DFT results

face-centered cubic K by DFT-LDA -> density of electronic states g(E) within roughly 0.2 eV on either side of the Fermi level 0.726 states/eV per atom, mean Fermi speed 8.053 10⁵ m/s, free-carrier plasma energy averaged over all directions 4.165 eV, (ρλ)_avg over directions 22.36 10⁻¹⁶ Ω m²; vs lab value: K (bcc, Im-3m): plasma energy 3.72 eV (optical)
orthorhombic Sr2CuO3 (Immm), -1.5% strain applied along the [010] axis by DFT (PBEsol) -> average volume per atom 14.1 Å^3/atom; vs lab value: unstrained Sr2CuO3 (Immm): volume 14.54 Å³/atom (diffraction)
fcc Sc by DFT (PBEsol) -> compression modulus 54 GPa; vs lab value: Sc (P63/mmc): bulk modulus 56.7 GPa (298 K)
monoclinic In2Sb2SeTe5 (Cm) by r2SCAN+D3(BJ) (remark: doubtful: it includes the strain energy of another functional's geometry) -> ΔH_f -0.28 eV atom⁻¹
CrCo2Al (Fm-3m), +1.5% biaxial strain in the (111) plane by DFT-LDA -> calculated electronic band gap 0.00 eV; vs lab value: unstrained CrCo2Al (L2_1, Fm-3m): band gap 0 eV (metallic, no gap)
LiSrIn3P4 (P-43m) by DFT (PBEsol) -> calculated electronic band gap 0.41 eV
orthorhombic BiNbO4 (Cmmm) by DFT (PBE) -> compression modulus 148 GPa
orthorhombic Pt5Ni3 (Cmm2), +1% equibiaxial strain in (100) by MEAM (force field) -> strain energy E_s 2.795 meV atom⁻¹, average in-plane stress (tensile positive) 3.264 GPa
rock-salt YN (Fm-3m) by PET-OMat-S (machine-learned potential) -> average volume per atom 14.7 Å^3/atom; vs lab value: volume 14.65 Å³/atom (diffraction)
ZrGeSi (Fdd2) by DFT (PBE) -> crystal density 6.091 g/cm^3, average nearest-neighbour interatomic distance 2.705 Å, length of lattice vector a 5.199 Å, b lattice parameter 9.110 Å, lattice constant c 8.838 Å, mean distance d_avg of the 10 nearest atoms from the Zr site 2.882 Å
Cu2ZnSiO4 (P-3m1) by DFT (PBE) -> ΔH_f -0.98 eV atom⁻¹
spinel CdGa2O4 by optB88-vdW (remark: doubtful) -> directionally averaged hole effective mass (harmonic mean) 1.401 m₀
cubic K2CuSbCl6 (Fm-3m) by optB88-vdW -> calculated min. direct gap 1.768 eV
HfTa2NbO8 (Imm2), -1% uniaxial strain along [010] by rev-vdW-DF2 -> density of electronic states g(E) within roughly 0.4 eV on either side of the Fermi level 0.359 states/eV per atom
Ni by r2SCAN meta-GGA -> elastic modulus C12 171.1 GPa, elastic modulus C44 142.2 GPa, maximum spin magnetic moment on a single atom 0.752 μ_B, ν_VRH 0.291, longitudinal wave velocity of the polycrystalline aggregate 6.194 km s⁻¹, polycrystalline transverse sound velocity 3.364 km s⁻¹; vs lab value: C12 152 GPa (fcc, single crystal), C44 124.7 GPa (cubic, single crystal, 298 K), ordered moment 0.6 μB (for Ni, reduced to saturation at 0 K), Poisson's ratio 0.31 (293 K), longitudinal speed of sound 6.04 km/s (polycrystal, 295 K), transverse speed of sound 3080 m/s (fcc)
orthorhombic NaNbO3 (Amm2) by r2SCAN meta-GGA -> average volume per atom 12.4 Å^3/atom; vs lab value: NaNbO3 (Pbcm): volume 11.88 Å³/atom (diffraction)
trigonal H2Sb2TiO6 (P-3m1) by MACE-MPA-0+D3(BJ) (machine-learned potential) -> ΔH_f -1.31 eV atom⁻¹
monoclinic NbSnSe2Te2 (P2/m), -4.5% biaxial strain in (001), no Poisson relaxation by PBE+D3(BJ) -> density of electronic states g(E) within roughly 0.2 eV on either side of the Fermi level 0.398 states/eV per atom, strain energy E_s 38.85 meV atom⁻¹, average in-plane stress (tensile positive) -5.980 GPa
Li8PbO6 (R-3), -1% biaxial strain in the (11-20) plane by HSE06@PBE -> calculated min. direct gap 4.284 eV
tetragonal Mg3S2Se (I-4m2) by HSEsol -> calculated min. direct gap 3.909 eV
BeS (F-43m), on the lattice of BeSe by HSE06 hybrid DFT -> calculated electronic band gap 4.44 eV; vs lab value: unstrained BeS (F-43m): band gap 5.5 eV
trigonal NbSiC2 (P3m1), -1.6% equibiaxial strain in (0001) by DFT (PBE) -> length of lattice vector a 3.170 Å, lattice constant c 16.70 Å, crystal density 4.969 g/cm^3, average nearest-neighbour interatomic distance 1.957 Å, smallest first-neighbour distance of carbon 1.902 Å, d_max from C to its first coordination shell 2.167 Å
monoclinic Pb3ZrTi2O9 (Pm), +0.8% equibiaxial strain in (010) by SevenNet-l3i5+D3(BJ) (machine-learned potential) -> average volume per atom 13.7 Å^3/atom
GaSb (P4/nmm), on the lattice of AlSb by rev-vdW-DF2 (remark: doubtful) -> density of electronic states g(E) within roughly 0.2 eV on either side of the Fermi level 0.465 states/eV per atom, mean Fermi speed 8.439 10⁵ m/s
orthorhombic Sn9Ge3O16 (C222) by PW91 -> directionally averaged hole effective mass (harmonic mean) 1.319 m₀
tetragonal PbSrHf2O6 (I-42m) by DFT (PBE) -> crystal density 8.792 g/cm^3, average nearest-neighbour interatomic distance 2.206 Å, length of lattice vector a 5.809 Å, lattice constant c 8.372 Å, mean distance d_avg of the 6 nearest atoms from the Hf site 2.096 Å
hexagonal ScBi2AlO6 (P-6m2) by r2SCAN meta-GGA -> calculated electronic band gap 1.61 eV
tetragonal HfSiO4 (I4_1/a), at the lattice parameters of HfGeO4 by HSE06@PBE -> calculated electronic band gap 6.62 eV; vs lab value: unstrained HfSiO4 (amorphous): band gap 6.0 eV
orthorhombic Ga2AlSb3 (Imm2), at 3 GPa by PBE+D3(BJ) -> average volume per atom 27.8 Å^3/atom
trigonal Mo2Ru2CN3 (P3m1), at 8 GPa by r2SCAN meta-GGA -> density of electronic states g(E) within roughly 0.2 eV on either side of the Fermi level 0.786 states/eV per atom
A15 Nb3Sb, -2% equibiaxial strain in (111) by r2SCAN meta-GGA -> density of electronic states g(E) within roughly 0.2 eV on either side of the Fermi level 0.501 states/eV per atom, strain energy E_s 13.80 meV atom⁻¹, average in-plane stress (tensile positive) -6.263 GPa
NiO, 2D sheet, +0.75% equibiaxial in-plane strain by r2SCAN meta-GGA -> density of electronic states g(E) within roughly 0.2 eV on either side of the Fermi level 0.474 states/eV per atom, degree of spin polarisation around E_F -45.55 %, maximum spin magnetic moment on a single atom 1.196 μ_B, mean in-plane 2D stress (positive = tensile) 1.595 N/m